Simulation summary

Crystal  Symmetry  System  Method  Remark  Highest-frequency Γ mode without LO–TO splitting [cm^-1]  lab value
In3GaP4  P-4m2  -  MACE-MPA-0+D3(BJ) (machine-learned potential)  without LO-TO splitting  348  -
AuAg2Sn  Fm-3m, #225  on the lattice of LiAg2Sn  PET-MAD-S 1.6 (machine-learned potential)  without LO-TO splitting  143  -
HfWN2  P-6, #174  -  PET-OMat-S (machine-learned potential)  without LO-TO splitting  678  -
Cu6S5Se  P3m1, #156  -  MACE-MPA-0 (machine-learned potential)  without LO-TO splitting  303  -
ordered Hf0.5Zr0.5O2  P-4m2, #115  at 12 GPa  PBEsol  without LO-TO splitting  702  -
tetragonal zirconia  -  -  PBE  without LO-TO splitting  627  highest zone-centre phonon 648 cm⁻¹ (tetragonal, powder, Raman spectroscopy)
WC-type tungsten mononitride  -  -  r2SCAN  without LO-TO splitting  481  -
cubic YSn3  -  -3.6% uniaxial strain along [111], other dimensions held  CHGNet 0.3.0 (machine-learned potential)  without LO-TO splitting  78  -
ordered Hg0.5Zn0.5Te  R3m, #160  -  PBEsol  without LO-TO splitting  174  -
Sr2TiNbO6  P4/mmm  -  PET-OMat-S (machine-learned potential)  without LO-TO splitting  626  -
cubic antiperovskite Ca3NBi  -  -  PBE+D3  without LO-TO splitting  300  -
open-framework silicon (Si24)  Cmcm, #63  -  SCC-DFTB (tight binding)  without LO-TO splitting  523  Si (Fd-3m): highest zone-centre phonon 520 cm⁻¹ (Raman scattering)
SiS2-type beryllium chloride  -  -1% biaxial strain in the (100) plane  MACE-MPA-0+D3(BJ) (machine-learned potential)  without LO-TO splitting  668  -
rutile-type beryllium fluoride  P42/mnm, #136  -  PBEsol  without LO-TO splitting  717  -
Hf2Cd  I4/mmm, #139  -  PBE  without LO-TO splitting  145  -
WC-type vanadium carbide  -  +2% biaxial strain in the (0001) plane  MACE-MPA-0 (machine-learned potential)  without LO-TO splitting  491  -
SnGe3  P-3m1  +1.6% biaxial strain in the (0001) plane, other dimensions held  LDA  without LO-TO splitting  270  -
LaAu2Si2  I4/mmm, #139  on the lattice of LaCu2Si2  PET-MAD-S 1.6 (machine-learned potential)  without LO-TO splitting  553  -
WSiC2  P-4m2, #115  -  SevenNet-0 (machine-learned potential)  without LO-TO splitting  685  -
Cr3TaCN3  P3m1, #156  +1.6% uniaxial strain along [0001]  PET-MAD-S 1.6 (machine-learned potential)  without LO-TO splitting  706  -
HgInAl  F-43m, #216  -  PBE  without LO-TO splitting  140  -
ordered Cd0.5Zn0.5O  R3m, #160  -1% biaxial strain in the (0001) plane  PET-OMat-S (machine-learned potential)  without LO-TO splitting  524  -
cubic cesium cadmium chloride  -  +1% biaxial strain in the (001) plane  PBEsol  without LO-TO splitting  243  -
MgAgAs-type LuAuSn  -  -  PBE  without LO-TO splitting  135  -
NbSiC2  P3m1, #156  -  PET-MAD-S 1.6 (machine-learned potential)  without LO-TO splitting  755  -
Ga6N5P  Cm, #8  -  GFN1-xTB (tight binding)  without LO-TO splitting  477  -
ReSeO6  P6/mmm, #191  -  PET-OMAD-S (machine-learned potential)  without LO-TO splitting  990  -
ZrTa2C3  P-3m1  +0.8% uniaxial strain along [0001]  PBEsol  without LO-TO splitting  658  -
MgZn5O6  Cm, #8  -  MACE-MPA-0+D3(BJ) (machine-learned potential)  without LO-TO splitting  561  -
CsKAgTlCl6  P4/nmm  -  PET-MAD-S 1.6 (machine-learned potential)  without LO-TO splitting  252  -
wurtzite indium phosphide  P63mc, #186  -  PBE  without LO-TO splitting  315  InP (zinc blende (B3), F-43m): highest zone-centre phonon 306.9 cm⁻¹ (confocal micro-Raman)
4H-silicon carbide  P63mc, #186  -  non-SCC DFTB (tight binding)  without LO-TO splitting  800  SiC (3C (zinc blende), F-43m): highest zone-centre phonon 797.5 cm⁻¹ (292 K, FTIR reflectance)